First-principles data

Q: What does MACE-MPA-0 (machine-learned potential) give for Mg2ZnS2Se (space group Cmc21)?
A: The atomic volume is 23 Å³/atom.

Task: estimate the MACE-MPA-0 (machine-learned potential) result for Sr2MnReO6 (space group Fm-3m).
Answer: atomic volume 13 Å³/atom

Q: What does r2SCAN+rVV10 give for C4H6N4O3Se2 (space group P-1)?
A: The atomic volume is 11 Å³/atom.

Q: What does rVV10 give for Zr3TaSe8 (space group C2/m)?
A: The atomic volume is 26 Å³/atom.

Q: What does GGA-PBEsol give for LaPtGe2 (space group Cmcm) (+3.6% uniaxial strain along [010])?
A: The atomic volume is 21 Å³/atom.

Q: What does HSE give for Co2AlSn2 (space group P-3m1) (+1% equibiaxial strain in (10-10))?
A: The atomic volume is 16 Å³/atom.

Task: estimate the GGA-PBEsol result for GeSiC (space group I-4m2).
Answer: atomic volume 14 Å³/atom

Task: estimate the MACE-MPA-0 (machine-learned potential) result for TiTa3B4 (space group Pmm2).
Answer: atomic volume 11 Å³/atom

Task: estimate the r²SCAN result for KAgCl3 (space group R-3c) (-0.8% equibiaxial strain in (0001)).
Answer: atomic volume 25 Å³/atom

Task: estimate the HSEsol+SOC result for SrAu2Ga2 (space group P4/nmm) (4 GPa).
Answer: atomic volume 20 Å³/atom

Q: What does r²SCAN give for PbZrO3 (space group R-3)?
A: The atomic volume is 17 Å³/atom.
Experiment gives PbZrO3 (Pbam) a volume of 14.27 Å³/atom (100 K, diffraction).

Q: What does LAK give for TaTi3C2Ge2 (space group Pmm2) (uniaxial strain ε = +1.6% along [001])?
A: The atomic volume is 15 Å³/atom.